Calculated properties

* monoclinic GePbSe8Sn2 in P2/m, +3% shear strain between [100] and [010]: HSE theoretical band gap 0.00 eV
* trigonal Co2Ge2Sn in P-3m1, on the lattice of Co2GaGe2: HSE theoretical band gap 0.00 eV
* tetragonal Al2MoRh3 in P4/mmm: GGA-PBEsol theoretical band gap 0.00 eV
* Ti3Cu in Pm-3n, on the lattice of Ti3Au: HISS+SOC theoretical band gap 0.00 eV
* zinc-blende aluminum phosphide in F-43m: HSE theoretical band gap 2.31 eV [measured: band gap 2.45 eV (300 K)]
* BaMgS2O8 in R-3: r²SCAN theoretical band gap 7.01 eV
* rock-salt CaSe in Fm-3m, +1.5% uniaxial strain along [111], other dimensions held: HSE theoretical band gap 3.04 eV [measured: unstrained CaSe (Fm-3m): band gap 3.85 eV]
* trigonal C2NbTa2W in P3m1: rSCAN theoretical band gap 0.00 eV
* Al5N2P3 in Imm2: HSE theoretical band gap 0.78 eV
* rhombohedral CO3Rb in R-3c, -1.2% biaxial strain in the (11-20) plane: r²SCAN theoretical band gap 0.00 eV
* rhombohedral Ag2Br6GeSn in R3, -4.5% uniaxial strain along [0001], other dimensions held: TASK theoretical band gap 3.74 eV
* hexagonal AgAuNa6O2 in P-6m2: r²SCAN theoretical band gap 0.60 eV
* wurtzite boron phosphide, +1.6% uniaxial strain along [11-20], other dimensions held: GFN1-xTB (tight binding) theoretical band gap 2.47 eV [measured: unstrained BP (adamantine, F-43m): band gap 2.0 eV (300 K)]
* HfSnGe2O8 in Cmm2: vdW-DF-cx theoretical band gap 1.69 eV
* monoclinic Sb4Se3Te3 in Cm: HSE06+D3 theoretical band gap 0.35 eV [measured: Sb2Se1.5Te1.5 (alloy): optical gap 0.09 eV (optical properties)]
* orthorhombic Hg2SSe in Pmn2_1, on the lattice of Cd2SSe: r²SCAN theoretical band gap 0.00 eV